[GW (G0W0 from PBE)] Al2Ga2P2AsSb [Cm]: calculated direct gap E_g,dir = 1.341 eV
[DFT (PBEsol)] rhombohedral BiFeO₃, -1.2% isotropic strain within the (0001) plane: atomic volume = 11.9 A^3/atom; vs measured: unstrained BiFeO3 (R3c): volume 12.36 Å³/atom (296 K, diffraction)
[optB88-vdW] Ta₄VC₅ [R-3m], (0001)-plane biaxial strain: +2%, cell clamped out of plane: calculated bandgap = 0.00 eV
[r2SCAN meta-GGA] Mg₄HfSiO₈ [C2/m], external pressure of 16 GPa (remark: doubtful): m_h* (harmonic average over directions) = 3.376 m0
[DFT (PBEsol)] wurtzite InN: elastic stiffness coefficient c44 = 47.75 GPa, isotropic Poisson ratio (VRH) = 0.325, Vickers hardness predicted by an empirical model = 8.120 GPa, polycrystalline P-wave velocity = 5.479 km/s, polycrystalline shear wave velocity = 2.789 km/s, elastic-constant Debye temperature T_D = 373.4 K; vs measured: Vickers hardness 11.2 GPa, Debye temperature 660 K (298 K); InN (P63mc): C44 55 GPa (film, grazing-incidence inelastic x-ray scattering)
[DFT (PBE)] Nb₅Fe₄Si₄ [I4/m]: lattice parameter a = 10.10 Å, c-axis length = 3.572 Å
[PBE+D3(BJ)] SnSSe [P2₁/m]: atomic volume = 24.0 A^3/atom
[DFT (PBEsol)] Sc4InN5 [C2/m]: atomic volume = 11.4 A^3/atom
[DFT-LDA] MnCoSb6 [C2/m] (remark: doubtful: it includes the strain energy of another functional's geometry): formation energy from the elements = -0.02 eV per atom
[r2SCAN meta-GGA] Ta₂O₅ [Cm]: shortest Ta–X distance (X in the first shell) = 1.861 Å, distance from tantalum to the furthest atom in its first coordination sphere = 2.301 Å
[DFT-LDA] Ni₆GaSn [P-6m2], +2.4% isotropic strain within the (0001) plane: calculated bandgap = 0.00 eV
[DFT-LDA] VWS₂Se₂ [P-6m2], in the TaWS₂Se₂ lattice: calculated bandgap = 0.00 eV
[rev-vdW-DF2] MnAuP [P-62m]: electronic density of states near the Fermi level (within about 0.2 eV) = 0.845 states/eV per atom, DOS spin polarization near E_F = -31.41 %, highest spin moment of any atom = 3.687 Bohr magnetons
[rigid-ion Morse (force field)] BaCaZr2O6 [Amm2] (remark: without LO-TO splitting): maximum zone-center phonon frequency (no LO-TO splitting) = 911 cm⁻¹
[HSE06@PBE] ordered InSe₀.₅S₀.₅ [P-6m2]: calculated direct gap E_g,dir = 1.166 eV
[PET-OMat-S (machine-learned potential)] Ca₅ZnO₆ [P2/m]: atomic volume = 13.5 A^3/atom